Simulation summary

With r²SCAN, we obtain for an ultrathin sheet of Sb2AsPO8 (remark: doubtful) an electron affinity (EA) of 2.67 eV.

With GGA-PBE, we obtain for the (11-20) facet of GaAlO3 [R-3, no. 148] (4.9 Å thin film) an electron affinity (EA) of 4.78 eV.

Calculations on the (11-20) facet of AgCuBr2 [P3m1, no. 156] (8.3 Å thin film) with GGA-PBEsol yield an electron affinity (EA) of 4.09 eV.

With PBE+D3, we obtain for an ultrathin sheet of ordered Sb2Se1.5Te1.5 [Pm, no. 6] (layer count 1) (remark: doubtful) an electron affinity (EA) of 4.65 eV.

With HSE06@PBE, we obtain for the (100) surface of ZrO2 [P42/nmc] (5.4 Å film) an electron affinity (EA) of 1.63 eV. In experiments on ZrO2 (phase not stated), the electron affinity is 2.5 eV.

Calculations on the (11-20) facet of Li5NCl2 [R-3m, no. 166] (7.2 Å thin film) with r²SCAN yield an electron affinity (EA) of 1.55 eV.

With PBE+D3, we obtain for an ultrathin sheet of ordered MgI1.25Br0.75 [Cm, no. 8] (2 ML) an electron affinity (EA) of 2.70 eV.

Calculations on the (010) facet of NaNO2 [Imm2, no. 44] (5.4 Å thin film) with r²SCAN yield an electron affinity (EA) of 3.78 eV.

With vdW-DF, we obtain for an ultrathin sheet of ordered Sc2Se0.5Te2.5 [Cm, no. 8] (layer count 1) an electron affinity (EA) of 4.81 eV.

Calculations on the (11-20) surface of In2PSb [R3m] (6.6 Å film) with GGA-PBEsol yield an electron affinity (EA) of 4.60 eV.

With HSE06@PBE, we obtain for a sheet of SnGeSb4Te8 [C2/m] (2 layers) an electron affinity (EA) of 4.07 eV.

Calculations on a sheet of 2H-PbI2 [P-3m1] (1 layer) with r2SCAN+rVV10 yield an electron affinity (EA) of 3.71 eV.

With PBE+D3, we obtain for the (11-20) facet of CdHgSTe [R3m, no. 160] (6.6 Å thin film) an electron affinity (EA) of 4.14 eV.

With GGA-PBEsol, we obtain for the (001) surface of MgO [Fm-3m] (8.4 Å film) an electron affinity (EA) of 1.65 eV. In experiments on MgO (Fm-3m), the electron affinity is 1 eV.

With HSE06@PBE, we obtain for the (110) surface of Cd2ZnTe3 [Cmc21] (4.4 Å film) an electron affinity (EA) of 2.94 eV.

With GGA-PBEsol, we obtain for the (110) facet of zinc-blende Si0.5Ge0.5 (hydrogen-terminated film, 9.8 Å thick) an electron affinity (EA) of 3.49 eV.

Calculations on the (11-20) facet of ordered CaCl1.5Br0.5 [P-6m2, no. 187] (11.8 Å thin film) with PBE0@PBE yield an electron affinity (EA) of 1.42 eV.

Calculations on the (100) facet of AlB2N2P [Imm2, no. 44] (5.1 Å thin film) with r²SCAN yield an electron affinity (EA) of 4.40 eV.

Calculations on an ultrathin sheet of α-GeS (3 ML) with rev-vdW-DF2 yield an electron affinity (EA) of 3.76 eV. In experiments on GeS (Pnma), the electron affinity is 4.11 eV (photoemission ionisation energy minus band gap).

Calculations on the (110) surface of rock-salt BaS [Fm-3m] (4.4 Å film) with WC yield an electron affinity (EA) of 1.40 eV. Experiment gives BaS (cubic, Fm-3m) an electron affinity of 0.84 eV (800 K).

Calculations on the (100) facet of tetragonal HfO2 (8.9 Å thin film) with GGA-PBEsol yield an electron affinity (EA) of 1.84 eV. Experiment gives HfO2 (phase not stated) an electron affinity of 2.7 eV.

Calculations on the (11-20) facet of CuInSSe [P3m1, no. 156] (6.0 Å thin film) with MS2 yield an electron affinity (EA) of 4.39 eV.

Calculations on the (100) facet of ordered GaP0.5Sb0.5 [Pmn2_1, no. 31] (4.1 Å thin film) with GGA-PBE yield an electron affinity (EA) of 3.73 eV.

Calculations on the (10-10) facet of ordered Mg0.5Zn0.5O [R-3m, no. 166] (4.3 Å thin film) with HSE06+D3(BJ) yield an electron affinity (EA) of 2.85 eV.